Formula  Symmetry  Case  Functional  Remark  Result  experiment
MgIn  R-3m  -  GGA-PBEsol  -  lattice parameter a 3.328 Å; c-axis length 14.36 Å; density ρ 5.030 g/cm³; avg. NN distance r_NN 3.070 Å; mean bond length at the In site for 12-fold coordination 3.199 Å  -
YScInN3  P21/m, monoclinic  oxygen substituting for nitrogen (next to 3 In, 1 Sc and 2 Y), 1 in 12  GGA-PBE  -  lattice parameter a 4.698 Å; b-axis length 4.765 Å; c-axis length 7.486 Å; mean dopant–neighbour distance over the 6 closest atoms 2.436 Å; atomic volume change ΔΩ/Ω_0 0.473 %  -
In6N5P  P3m1, trigonal  -  r²SCAN  -  lattice parameter a 3.634 Å; c-axis length 17.90 Å  -
cadmium metastannate  R32, rhombohedral  -  GGA-PBE  -  lattice parameter a 5.629 Å; c-axis length 14.57 Å  -
WTiO4  I-4m2, tetragonal  -  GGA-PBEsol  -  lattice parameter a 3.897 Å; c-axis length 8.525 Å; density ρ 7.586 g/cm³; avg. NN distance r_NN 1.950 Å; smallest interatomic separation 1.949 Å  -
SnGe4Si7  P1, triclinic  antimony substituting for germanium (site 1 of 4), 1 in 8  r²SCAN  -  lattice parameter a 3.967 Å; b-axis length 6.932 Å; c-axis length 10.55 Å; mean dopant–neighbour distance over the 4 closest atoms 2.642 Å; atomic volume change ΔΩ/Ω_0 1.740 %  -
SiGe  R-3m, rhombohedral  -  LDA  -  lattice parameter a 3.900 Å; c-axis length 19.07 Å  -
Ge2SbAuTe5  P3m1, trigonal  arsenic substituting for tellurium (next to 6 Ge), 1 in 20  GGA-PBE  -  lattice parameter a 4.242 Å; c-axis length 16.11 Å; mean dopant–neighbour distance over the 6 closest atoms 2.793 Å; atomic volume change ΔΩ/Ω_0 -0.768 %  -
ScInGaN3  Imm2, orthorhombic  under -2.4% of biaxial strain in the (001) plane ({001} on the underlying tetragonal axes)  GGA-PBEsol  -  lattice parameter a 3.296 Å; b-axis length 3.307 Å; c-axis length 14.73 Å  -
MoSSe  P-3m1  N substituting for Se, under -3% of biaxial strain in the (0001) plane (on the ordered crystal's own axes), 12.5% N  PBE+D3(BJ)  -  lattice parameter a 3.115 Å; c-axis length 12.45 Å; mean dopant–neighbour distance over the 3 closest atoms 1.982 Å; atomic volume change ΔΩ/Ω_0 -0.867 %  -
HgZnTe2  P-4m2, tetragonal  indium substituting for zinc, 25% In  GGA-PBE  -  lattice parameter a 4.593 Å; c-axis length 6.564 Å; mean dopant–neighbour distance over the 4 closest atoms 2.893 Å; atomic volume change ΔΩ/Ω_0 4.820 %  -
GeBi2Te4  R3m, rhombohedral  -  rVV10  -  lattice parameter a 4.422 Å; c-axis length 42.31 Å; density ρ 6.959 g/cm³; avg. NN distance r_NN 3.076 Å; mean interlayer d-spacing 14.11 Å  GeBi2Te4 (trigonal, R-3m): density = 7.512 g/cm³ (calculated from X-ray cell)
Ba3Cd2Sb4  C2/m, monoclinic  -  GGA-PBE  -  lattice parameter a 18.13 Å; b-axis length 4.933 Å; c-axis length 7.823 Å; density ρ 5.753 g/cm³; avg. NN distance r_NN 3.138 Å; β angle of the conventional unit cell 112.0 °  a = 17.835, b = 4.867, c = 7.684 Å (120 K, X-ray diffraction, on the paper's own axes)
SnSiO4  Cmmm, orthorhombic  nitrogen substituting for oxygen (4-fold site), 3.12% N  r²SCAN  -  lattice parameter a 6.256 Å; b-axis length 6.436 Å; c-axis length 2.950 Å; mean dopant–neighbour distance over the 4 closest atoms 2.059 Å; atomic volume change ΔΩ/Ω_0 0.466 %  -
CuGaSSe  P3m1, trigonal  -  GGA-PBEsol  -  lattice parameter a 3.853 Å; c-axis length 6.301 Å; density ρ 5.006 g/cm³; avg. NN distance r_NN 2.299 Å; mean bond length at the Ga site for 4-fold coordination 2.404 Å  -
CrMoN2  P3m1, trigonal  manganese substituting for chromium (site 1 of 2), 12.5% Mn  LDA  doubtful  lattice parameter a 2.746 Å; c-axis length 10.69 Å; mean dopant–neighbour distance over the 6 closest atoms 2.024 Å; atomic volume change ΔΩ/Ω_0 -0.037 %  -